First-principles data

| Formula | Symmetry | lab value | Theory | Result |
|---|---|---|---|---|
| galena (PbS) | - | shear modulus = 32.6 GPa (galena, isotropic mean value for mineral), Young's modulus = 70.2 GPa (300 K, ultrasonic pulse-echo), Poisson's ratio = 0.28 (300 K, ultrasonic pulse-echo) | LDA | shear modulus (Hill average) 31.37 GPa; Young's modulus (Hill average) 80.90 GPa; Poisson's ratio (Hill average) 0.289 |
| HTlO2 | Pa-3 | - | PBEsol | shear modulus (Hill average) 42.50 GPa; Young's modulus (Hill average) 115.4 GPa; elastic constant C11 186.8 GPa; elastic constant C12 109.5 GPa; elastic constant C44 45.26 GPa; Poisson's ratio (Hill average) 0.358 |
| cubic diamond (C) | - | shear modulus = 535.7 GPa (295 K, Voigt-Reuss-Hill average of measured elastic constants), Young's modulus = 1000 GPa (diamond, type IIa), C11 = 1076.4 GPa (cubic, 298 K), C12 = 124 GPa (cubic, single crystal), C44 = 577.4 GPa (cubic, 298 K), Poisson's ratio = 0.07 (diamond, 298 K) | PET-OMat-S (machine-learned potential) | shear modulus (Hill average) 493.2 GPa; Young's modulus (Hill average) 1066 GPa; elastic constant C11 1000 GPa; elastic constant C12 136.3 GPa; elastic constant C44 538.8 GPa; Poisson's ratio (Hill average) 0.081 |
| Ge1 Si1 | P6_3/mmc, No. 194 | - | PET-OMat-S (machine-learned potential) | shear modulus (Hill average) 14.36 GPa; Young's modulus (Hill average) 39.84 GPa; energy relative to the R3 structure 362.6 meV/atom |